rhombohedral BaSrNF (R3m); DFT-LDA; computed E_gap 1.82 eV
orthorhombic Sr2ZnO3 (Immm); r²SCAN+D3(BJ); computed E_gap 1.45 eV
Be2Si2PSb3 (C2), on the lattice of Be2Si2PAs3; DFT (PBEsol) (remark: doubtful: the gap is so narrow that the bands may be crossed or inverted); computed E_gap 0.13 eV
CdI2-type silicon disulfide, uniaxial ε_[11-20] = +2.25%, ε⊥ = 0; r²SCAN+rVV10; computed E_gap 1.48 eV
trigonal Ni2Cu2Ge (P-3m1), using the Ni2Zn2Ge cell parameters; HSE06 hybrid DFT; computed E_gap 0.00 eV
rhombohedral ordered Ga0.5Al0.5N (R-3m), under 4.5 GPa pressure; HSE06 hybrid DFT; computed E_gap 3.90 eV
rhombohedral Ga3Al2P2Sb3 (R3m), sheared by +6.75% between the [11-20] and [1-100] axes; HSE06 hybrid DFT; computed E_gap 0.29 eV
CsRb2KS2 (P-4m2); BLYP; computed E_gap 1.84 eV
triclinic SiGe3Te4I4 (P1); HSE12s; computed E_gap 0.87 eV
rhombohedral BiGeSbSe4 (R3m); rVV10; computed E_gap 0.33 eV
rhombohedral Ti3N2 (R-3m), using the Hf3N2 cell parameters; HSE06 hybrid DFT; computed E_gap 0.00 eV
tetragonal SrAgO2 (P4/mmm); r²SCAN+D4; computed E_gap 0.00 eV
monoclinic BaAg2SnS2Se2 (C2), under biaxial strain of -1% in the (001) plane; DFT-LDA (remark: doubtful: the gap is so narrow that the bands may be crossed or inverted); computed E_gap 0.11 eV
half-Heusler HfRhAs (F-43m); HSE06 hybrid DFT; computed E_gap 1.01 eV
cubic NaMoTl2F6 (Fm-3m), under biaxial strain of -1% in the (111) plane; evGW@r²SCAN; computed E_gap 4.48 eV
monoclinic MgSbSe2I (C2/m); LMBJ; computed E_gap 1.70 eV
hexagonal copper aluminum disulfide (P63/mmc), uniaxially strained by -1.2% along [11-20]; vdW-DF-C09; computed E_gap 1.28 eV; vs expt.: CuAlS2 (I-42d): band gap 3.55 eV (as the free exciton's energy, at 10 or 77 K, by photoluminescence, on a single crystal)
Na2BaSrSb2 (P-4m2), on the lattice of Na2BaSrAs2; N12; computed E_gap 1.15 eV
cubic Hf3ZrCN3 (Pm-3m), (110) plane strained biaxially by +1.6%, remaining dimensions unchanged; rMS-RPBEl; computed E_gap 0.00 eV
trigonal ordered In0.5Al0.5N (P3m1), uniaxial ε_[1-100] = +1.6%, ε⊥ = 0; r2SCAN meta-GGA; computed E_gap 1.33 eV; vs expt.: In0.5Al0.5N (alloy, wurtzite, P63mc): optical gap 2.56 eV (film, sputtered on sapphire, degenerate n-type 10^20-10^21 cm-3, Burstein-Moss shifted)
FrLuS2 (P63/mmc); DD-r²SCANH; computed E_gap 3.65 eV
SrOCl (C2/m); DD-r²SCANH; computed E_gap 6.82 eV
Na2YSbTe4 (P2/m); DD-r²SCANH; computed E_gap 1.61 eV
KBrF2 (P63/mmc); evGW@r²SCAN; computed E_gap 7.94 eV
triclinic PdS2Cl6 (P-1), under 3 GPa pressure; HSE12; computed E_gap 3.23 eV
rhombohedral Ag8SF6 (R-3), under biaxial strain of +0.5% in the (10-10) plane; r²SCANh+SOC; computed E_gap 0.97 eV
Y2N (P-3m1); HSE06 hybrid DFT; computed E_gap 0.00 eV
Pb3Sn3Se4S2 (P1); r²SCAN+rVV10; computed E_gap 0.54 eV
monoclinic VMoSb4 (Cm); PBEsol+DMFT; computed E_gap 0.00 eV
Ca2AlNbO6 (Fm-3m); DFT (PBEsol); computed E_gap 3.03 eV
rhombohedral ordered ZnS0.6Se0.4 (R3m); HSE06 hybrid DFT; computed E_gap 2.62 eV
trigonal CaLaIrCu (P3m1); HSE03+SOC; computed E_gap 0.00 eV